At the PBEsol level, V$_2$CrRuN$_4$ in P3m1 ([1-100] axis strained uniaxially by -3.6%) shows a mean atomic volume of 8 Å^3/atom.
According to HSE06, BaSeP$_2$O$_8$ in C2/m (-3% biaxial strain parallel to (001)) has a mean atomic volume of 13 Å^3/atom.
At the MACE-MPA-0 (machine-learned potential) level, Au$_2$GaTe$_3$ in Cc shows a mean atomic volume of 31 Å^3/atom.
According to rev-vdW-DF2, elemental nitrogen (N) in Immm has a mean atomic volume of 21 Å^3/atom.
Experiment gives InAs (F-43m) at ambient pressure a volume of 27.79 Å³/atom (diffraction). At the LAK level, rocksalt indium monoarsenide (at a pressure of 4 GPa) shows a mean atomic volume of 23 Å^3/atom.
When unstrained FeSi2 (Cmce) is measured, the volume is 12.54 Å³/atom (diffraction). According to PBEsol0, beta-iron disilicide (+3% biaxial strain parallel to (100)) has a mean atomic volume of 12 Å^3/atom.
According to r2SCAN, GeSi$_{12}$C in R3m has a mean atomic volume of 19 Å^3/atom.
According to PBEsol, Li$_2$C$_2$N$_2$SeS in P1 has a mean atomic volume of 22 Å^3/atom.
As measured, MoB (I41/amd) at ambient pressure has a volume of 10.23 Å³/atom (diffraction). At the PET-MAD-S 1.6 (machine-learned potential) level, α-molybdenum monoboride (at a pressure of 4 GPa) shows a mean atomic volume of 10 Å^3/atom.
At the r2SCAN level, Sc$_4$SnPTe$_2$ in P2/m shows a mean atomic volume of 24 Å^3/atom.
According to r2SCAN, PbSnZnSe$_3$ in P3m1 (remark: doubtful: it relaxed to a cell whose proportions differ from the given one's by over 8%) has a mean atomic volume of 27 Å^3/atom.
At the PBEsol level, RaSr$_2$PdO$_5$ in Immm ([010] axis strained uniaxially by -1.6%) shows a mean atomic volume of 15 Å^3/atom.
At the PET-OMAD-S (machine-learned potential) level, Mg2Ag3Cd3 in P-6m2 (-0.8% uniaxial strain along [1-100]) shows a mean atomic volume of 18 Å^3/atom.
At the GFN1-xTB (tight binding) level, HfTiV2N4 in Pmm2 (-1.6% uniaxial strain along [001]) shows a mean atomic volume of 9 Å^3/atom.
As measured, CdGeO3 (C2/c) has a volume of 13.41 Å³/atom (diffraction). According to r2SCAN, cadmium metagermanate (CdGeO$_3$) in R-3c has a mean atomic volume of 10 Å^3/atom.
According to GFN1-xTB (tight binding), InB$_4$P$_3$N$_2$ in R3m has a mean atomic volume of 12 Å^3/atom.
According to PBEsol, Pb$_3$SnSe$_3$Te in Amm2 (-1% biaxial strain parallel to (001)) has a mean atomic volume of 29 Å^3/atom.
According to PET-OMat-S (machine-learned potential), Sr$_4$Ga$_6$O$_{12}$S in I-43m has a mean atomic volume of 19 Å^3/atom.
At the SevenNet-0 (machine-learned potential) level, YSn2 in P6/mmm (remark: doubtful: it relaxed to a cell whose proportions differ from the given one's by over 8%) shows a mean atomic volume of 26 Å^3/atom.
In the lab, CePt (Cmcm) shows a volume of 23.78 Å³/atom (diffraction). At the PBEsol level, CePt in Cmcm shows a mean atomic volume of 22 Å^3/atom.
At the WC level, Cu2CdSiS2Te2 in C2 shows a mean atomic volume of 23 Å^3/atom.
According to PBEsol, AuCoS$_2$ in C2/c has a mean atomic volume of 16 Å^3/atom.
At the PBEsol level, Ni$_2$CoGaO$_6$ in R3 (+1% biaxial strain parallel to (0001)) shows a mean atomic volume of 9 Å^3/atom.
At the PBEsol level, Ga2In2B2AsSb5 in Pmm2 shows a mean atomic volume of 25 Å^3/atom.
At the PBEsol level, MnIrPt$_6$ in I4/mmm (+2.4% biaxial strain parallel to (001)) shows a mean atomic volume of 15 Å^3/atom.
According to r2SCAN, LuScNb$_2$Si$_2$ in Pmma has a mean atomic volume of 19 Å^3/atom.
Measurements on unstrained Ga2S3 (Cc) find a volume of 21.34 Å³/atom (294 K, diffraction). At the HSE06 level, alpha′-digallium trisulfide in Cc (+3.6% biaxial strain parallel to (001)) shows a mean atomic volume of 23 Å^3/atom.
At the PBEsol level, Hf$_3$ZrO$_8$ in Amm2 (+2% biaxial strain parallel to (001)) shows a mean atomic volume of 11 Å^3/atom.
According to r2SCAN, Co$_4$Pt$_3$Mn$_2$ in C2/m (-2.4% biaxial strain parallel to (001)) (remark: doubtful) has a mean atomic volume of 13 Å^3/atom.
According to PBEsol, TaGe in P6$_3$/mmc has a mean atomic volume of 16 Å^3/atom.
According to PET-OMat-S (machine-learned potential), Pt7Sb in Fm-3m has a mean atomic volume of 16 Å^3/atom.
At the optB88-vdW level, GeIF$_3$ in Cmc2$_1$ (at a pressure of 3 GPa) shows a mean atomic volume of 19 Å^3/atom.